Computed values

When a Ca3TaN3(001) slab (space group Cmcm) (7.6 Å film) is calculated with HSE, the electron affinity is 2.83 eV.
When a ZrMoSi(010) slab (space group Pnma) (7.0 Å film) is calculated with GGA-PBEsol, the surface energy is 2.72 J/m2.
We ran r²SCAN on Cs substituting for Rb in RbCaH2F (space group P4/mmm) (1 in 6) and found that its lattice constant a is 4.504 Å, its lattice constant c is 4.492 Å, its mean distance from the doped site to its 12 nearest neighbours is 3.215 Å and its change in volume per atom is 0.946 %.
We ran r²SCAN on CsRb2Na15As6 (space group P31m) and found that its formation energy is -0.51 eV/atom.
When an Ag atom occupying an Au lattice site (Ag_Au) (5-fold site) in La2IrAu3Ga4 (space group C222) (1 in 9) is calculated with GGA-PBEsol, the density of states within about 0.4 eV of the Fermi level is 0.579 states/eV per atom.
We ran r²SCAN+D3(BJ) on a 2D form of CdCl2-type NiO2 (3 layers) and found that its electron effective mass is 0.87 m_e.
When a Bi atom occupying a Te lattice site (Bi_Te) in a sheet of TeSe2 (1 in 12) is calculated with HSE, the net spin moment of the cell is 1 μB and the largest spin moment on one atom is 0.489 μB.
We ran r²SCAN+SOC on an ordered InP0.5As0.5(100) slab (space group Pca21) (10.9 Å film) (remark: doubtful: it includes the strain energy of another functional's geometry) and found that its surface energy is 0.53 J/m2.
When a KGdS2(11-20) slab (space group R-3m) (4.0 Å film) is calculated with GGA-PBEsol, the ionization potential is 5.05 eV.
We ran SevenNet-0 (machine-learned potential) on LiTaRuSi (space group F-43m) and found that its formation energy is -0.30 eV/atom.
When the (11-20) surface of MgCN2 (space group P63/mmc) (8.1 Å film) is calculated with r²SCAN, the ionization potential is 5.34 eV.
We ran GGA-PBEsol on Al3InGa4P6Sb2 (space group Pm) and found that its energy of mixing from In2Ga2P3Sb and Al2Ga2P3Sb in the R3m structure is 1.321 meV/atom.
We ran r²SCAN+D3(BJ) on SrZnGe (space group P-6m2) and found that its density of states within about 0.4 eV of the Fermi level is 0.300 states/eV per atom.
When ordered ZrTe0.25Se0.75 (space group Pmm2) is calculated with SevenNet-0 (machine-learned potential), the shear modulus (Hill average) is 46.04 GPa, the Young's modulus (Hill average) is 118.8 GPa, the highest zone-centre vibration of the computed cell is 207.4 cm⁻¹, the Poisson's ratio (Hill average) is 0.290, the longitudinal speed of sound in a polycrystal is 4.692 km/s and the transverse speed of sound in a polycrystal is 2.553 km/s.
We ran HSE on the (001) surface of Sr2FeO3 (space group Immm) (12.4 Å film) and found that its ionization potential is 2.39 eV.
We ran SevenNet-l3i5 (machine-learned potential) on a neutral Ir-on-In antisite in IrInO4 (space group I41md) (24-atom cell, from the pure elements) and found that its formation energy is 1.21 eV.
We ran GGA-PBEsol on an Al atom occupying a Pd lattice site (Al_Pd) in KNaPdSe2 (space group Cmc21) (1 in 6) and found that its calculated widest gap near the Fermi level is 0.928 eV and its calculated gap between filled and empty levels is 0.000 eV.
When a neutral Bi vacancy (V_Bi) in CaBi (space group P4/mmm) (32-atom cell, Bi-rich) is calculated with HSE (remark: doubtful: it includes the strain energy of another functional's geometry), the formation energy is 0.83 eV.
We ran GGA-PBEsol on a Se atom occupying a Te lattice site (Se_Te) (site 2 of 4) in CdHg2Te3 (space group Pmm2) (1 in 12) and found that its substitution energy is -0.07 eV.
When a neutral Bi vacancy (V_Bi) in anti-ThCr2Si2-type La2BiO2 (25-atom cell) is calculated with GGA-PBEsol, the density of states within about 0.4 eV of the Fermi level is 0.217 states/eV per atom.
When the (11-20) surface of MgZnGa (space group P-6m2) (13.0 Å film) is calculated with GGA-PBEsol, the density of states within about 0.2 eV of the Fermi level is 0.387 states/eV per atom.
We ran HSE on Si substituting for O (site 1 of 2) in hexagonal WO3 (space group P6/mmm) (3.7% Si) (remark: doubtful: the cell isn't fully relaxed) and found that its calculated widest gap near the Fermi level is 2.128 eV and its calculated gap between filled and empty levels is 0.000 eV. In experiments on WO3 (hexagonal, P6/mmm), the band gap is 2.74 eV (nanostructure, UV-vis diffuse reflectance).
We ran r²SCAN on a Cu atom occupying an Ag lattice site (Cu_Ag) (5-fold site) in Ag6SiSO8 (space group I41/amd) (1 in 12) and found that its lattice constant a is 6.906 Å, its lattice constant c is 17.85 Å, its mean distance from the doped site to its 2 nearest neighbours is 1.880 Å and its change in volume per atom is -1.900 %.
When a neutral In antisite on the Ba site (In_Ba) in BaInP (space group P4/nmm) (24-atom cell, from the pure elements) is calculated with AM05 (remark: doubtful: it includes the strain energy of another functional's geometry), the formation energy is 2.98 eV.
When Mn2Rh3Ge (space group Cmmm) is calculated with GGA-PBEsol, the volume is 13.5 Å³/atom.
We ran BEEF-vdW on an YZr4Ru5(110) slab (space group P4/mmm) (9.2 Å film) and found that its density of states within about 0.2 eV of the Fermi level is 0.917 states/eV per atom.
When NiCuAl2 (space group Fm-3m) is calculated with rVV10, the density of states within about 0.4 eV of the Fermi level is 0.238 states/eV per atom.
When a TaRhCoZn(100) slab (space group I-4m2) (6.0 Å film) is calculated with PET-OMat-S (machine-learned potential), the surface energy is 2.20 J/m2.
We ran r²SCAN on Ti2Cu3NiAl2 (space group Pn-3m) and found that its volume is 13.1 Å³/atom.
We ran HSE on a Sc4CSn2(001) slab (space group I4/mmm) (14.8 Å film) and found that its electron affinity is 3.50 eV.
We ran DFT-LDA on Sc substituting for Al (site 1 of 2) in D022 TiAl3 (space group I4/mmm) (1 in 27) (remark: doubtful: it includes the strain energy of another functional's geometry) and found that its substitution energy is 0.50 eV.
When AgGaClBr3 (space group P1) is calculated with r²SCAN, the volume is 32.0 Å³/atom.